Calculated properties

cesium osmium oxide (CsOs3O9) (#191) by r²SCAN, from the Fermi surface => average plasma frequency 4.90 eV
platinum iridium selenide (PtIrSe4) (#10) by r²SCAN, from the Fermi surface => average plasma frequency 3.73 eV
potassium cobalt arsenide (KCo2As2) (#139) by r²SCAN+rVV10, from the Fermi surface => average plasma frequency 3.18 eV
Li2Sr3Ge3 (Cmcm) by r²SCAN+rVV10, from the Fermi surface => average plasma frequency 2.27 eV
zirconium niobium thallium carbide (ZrNbTlC) (#187) by r²SCAN, from the Fermi surface => average plasma frequency 2.83 eV
niobium antimonide (Nb5Sb4) (#87) by r²SCAN, from the Fermi surface => average plasma frequency 2.69 eV
strontium platinum phosphide (SrPtP) (#187) by r²SCAN, from the Fermi surface => average plasma frequency 5.15 eV
yttrium aluminum silicide (Y2AlSi2) (#71) by r²SCAN, from the Fermi surface => average plasma frequency 4.01 eV
La4Pt3 (I-43d) by PBEsol, from the Fermi surface => average plasma frequency 2.00 eV
ScRh2B2 (P31) by r²SCAN, from the Fermi surface => average plasma frequency 1.91 eV
Zr3Se4 (P63/m) by r²SCAN, from the Fermi surface => average plasma frequency 1.82 eV
HfTiV2Ga2 (Amm2) by r²SCAN, from the Fermi surface => average plasma frequency 2.36 eV
Zr5FeSn2 intermetallic (#140) by r²SCAN+rVV10, from the Fermi surface => average plasma frequency 2.55 eV
thorium beryllium germanide (ThBeGe) (#194) by r²SCAN+rVV10, from the Fermi surface => average plasma frequency 3.10 eV
Co2GeSi (#4) by r²SCAN, from the Fermi surface => average plasma frequency 0.93 eV
Lu3Sc3Ru2 intermetallic (#5) by r²SCAN, from the Fermi surface => average plasma frequency 1.65 eV
1T-Ta2CS2 (P-3m1) by r²SCAN+rVV10, from the Fermi surface => average plasma frequency 4.17 eV
cobalt palladium telluride (CoPdTe4) (#12) by r²SCAN+rVV10, from the Fermi surface => average plasma frequency 4.14 eV
niobium iron phosphide (NbFeP) (#62) by r²SCAN, from the Fermi surface => average plasma frequency 1.81 eV
BaNi2P4 (I4/mmm) by r²SCAN, from the Fermi surface => average plasma frequency 3.59 eV
6R-tantalum disulphide by r²SCAN+rVV10, from the Fermi surface => average plasma frequency 3.46 eV; vs experiment: TaS2 (P63/mmc): plasma energy = 2.98 eV (single crystal, in the basal plane, in-plane reflectivity)
HfIn2SiTe (P4/nmm) by r²SCAN+rVV10, from the Fermi surface => average plasma frequency 4.59 eV
tantalum iron hydride (Ta2FeH2) (#139) by r²SCAN, from the Fermi surface => average plasma frequency 3.57 eV
strontium indium germanide (Sr2InGe) (#38) by r²SCAN+rVV10, from the Fermi surface => average plasma frequency 2.22 eV